DFT results

We ran CHGNet 0.3.0 (machine-learned potential) on B20 MnSi (P213, #198) (under biaxial strain of -0.5% in the (110) plane) and found that its total energy per atom referenced to zero strain is 0.345 meV atom⁻¹ and its half-trace of the in-plane stress tensor (compression negative) is -0.792 GPa.
We ran rVV10 on ordered MoTaS2.5Te1.5 (P3m1, #156) and found that its V/N is 22.0 Å^3/atom.
We ran DFT (PBEsol) on MnCO3 (P2/c) (spins parallel) and found that its V/N is 10.5 Å^3/atom. In experiments on MnCO3 (R-3c), the volume is 10.29 Å³/atom (295 K, diffraction).
When alpha-PbO (P4/nmm) is calculated with r2SCAN+rVV10, the V/N is 19.8 Å^3/atom. Measurements on PbO (P4/nmm) find a volume of 19.84 Å³/atom (diffraction).
We ran r2SCAN+D3(BJ) on ordered Mo0.5W0.5S1.75Te0.25 (P3m1, #156) (+0.8% strain applied along the [11-20] axis) and found that its hole effective mass (harmonic mean over directions) is 1.106 m₀, its total energy per atom referenced to zero strain is 0.745 meV atom⁻¹ and its uniaxial stress (+ tensile, − compressive) is 1.687 GPa.
When ordered Ag2ZnSn0.5Si0.5O4 (P1, #1) (under biaxial strain of -1.6% in the (100) plane) is calculated with r2SCAN meta-GGA, the calculated electronic band gap is 0.43 eV.
When Pb2Bi2S5 (P3m1, #156) (P3m1 ordering, 21% unlike pairs) is calculated with r2SCAN+rVV10 (remark: doubtful: it includes the strain energy of another functional's geometry), the E − E(P-3m1 order, 29% unlike pairs) is 76.26 meV atom⁻¹.
When InVO4-III is calculated with HSE06 hybrid DFT, the average electron effective mass is 2.17 m₀.
When Ba2YZrO6 (C2/m, #12) is calculated with OFR2 (remark: doubtful: it includes the strain energy of another functional's geometry), the formation enthalpy is -3.15 eV per atom.
When PbMg4S3Se2 (I4mm, #107) is calculated with r2SCAN meta-GGA, the hole effective mass (harmonic mean over directions) is 0.984 m₀.
We ran HSE06 hybrid DFT on MgY2Ni9 (R3m, #160) (under biaxial strain of +0.75% in the (10-10) plane) and found that its magnetization M is 0.27 μB per atom.
We ran Stillinger-Weber (force field) on ordered ZnTe0.25S0.25Se0.5 (Cm, #8) (-1.2% strain applied along the [010] axis) and found that its total energy per atom referenced to zero strain is 1.196 meV atom⁻¹ and its uniaxial stress (+ tensile, − compressive) is -1.357 GPa.
We ran optPBE-vdW on CoAg2Sn4 (C2/m) (on the lattice of PdAg2Sn4) and found that its calculated electronic band gap is 0.00 eV.
We ran r2SCAN meta-GGA on ordered Hf0.5Ti0.5NiCuIn (P-4m2, #115) (P-4m2 ordering, 67% unlike pairs) and found that its V/N is 15.4 Å^3/atom.
We ran HSE06 hybrid DFT on ordered Hf0.5Zr0.5Ti2MoC3 (Pm, #6) and found that its V/N is 12.0 Å^3/atom.
When Y3SnN (Pm-3m, #221) is calculated with DFT-LDA (remark: doubtful), the density of electronic states g(E) within roughly 0.2 eV on either side of the Fermi level is 0.548 states/eV per atom.
We ran PET-OMat-S (machine-learned potential) on YPdAs2 (P4/nmm, #129) and found that its lowest ω_opt(Γ) (< 0 if imaginary) is 64.67 cm^-1.
When SnHfMoS6 (P3m1, #156) is calculated with HSE06 hybrid DFT (remark: doubtful: it includes the strain energy of another functional's geometry), the formation enthalpy is -0.83 eV per atom.
When ordered Ba0.5Sr0.5ZrO3 (Amm2, #38) (under biaxial strain of +1% in the (100) plane) is calculated with mBJ, the calculated Eg^dir is 4.650 eV.
We ran HSE06 hybrid DFT on B7As3Sb4 (R3, #146) (under biaxial strain of -1.2% in the (0001) plane) and found that its calculated Eg^dir is 2.438 eV, its hole effective mass (harmonic mean over directions) is 0.233 m₀, its total energy per atom referenced to zero strain is 4.814 meV atom⁻¹ and its half-trace of the in-plane stress tensor (compression negative) is -4.084 GPa.
When SnGaF5 (C2/c) is calculated with DFT-LDA (remark: doubtful: it includes the strain energy of another functional's geometry), the formation enthalpy is -2.62 eV per atom.
We ran DFT-LDA on SbNO (I212121, #24) (ε = -4.5% along [001], all other strain components zero) and found that its calculated Eg^dir is 1.348 eV.
When Y2Pt3Pd3 (Pmmm, #47) is calculated with SevenNet-l3i5 (machine-learned potential) (remark: without LO-TO splitting), the highest optical phonon frequency at Γ is 200 cm^-1.
When Ta2SnS4Se2 (P3m1, #156) is calculated with BEEF-vdW, the density of electronic states g(E) within roughly 0.2 eV on either side of the Fermi level is 0.798 states/eV per atom.